Computed values

GeSi2 [P3m1], +2% uniaxial strain along [0001] by GW (G0W0@PBE) → calculated band gap 0.91 eV
L10 GaTi, ε_[001] = -2.4%, uniaxial by PBEsol → calculated band gap 0.00 eV
wurtzite CuI by PBEsol → calculated band gap 1.22 eV; vs expt.: CuI (γ, F-43m): band gap = 3.1 eV (direct)
A15 Mo3Ga [Pm-3n] by PBEsol → calculated band gap 0.00 eV; vs expt.: band gap = 0 eV (a metal, no gap)
ordered Hf$_{0.75}$Ti$_{0.25}$S$_2$, freestanding sheet, biaxially strained in plane by -2% by HSE06+D3(BJ) → calculated band gap 1.19 eV
alpha-Zr, at p = 4 GPa by PBEsol → calculated band gap 0.00 eV; vs expt.: Zr (hexagonal, P63/mmc) at ambient pressure: band gap = 0 eV (a metal, no gap)
ordered GaTe$_{0.5}$S$_{0.5}$ [Fmmm], at p = 4 GPa by optB86b-vdW → calculated band gap 0.00 eV
MgCd2ZnO4 [Pmmm], at 3 GPa by HSE06 → calculated band gap 1.40 eV
O$_2$SZn$_3$ [Cmc2$_1$], under biaxial strain of +0.5% in the (001) plane by HSE06@PBE → calculated band gap 2.65 eV
ordered AlAs$_{0.5}$Sb$_{0.5}$ [R3m], under biaxial strain of +1.5% in the (0001) plane by GW (G0W0@PBE) (remark: doubtful: the k-mesh, or the interpolation on it, may be too coarse) → calculated band gap 1.02 eV
AgCu$_2$In$_2$Ni [P$\bar{6}$m2], at p = 3 GPa by PBEsol → calculated band gap 0.00 eV
ordered Hg$_{0.2}$Zn$_{0.8}$S [R3m] by PBEsol → calculated band gap 0.86 eV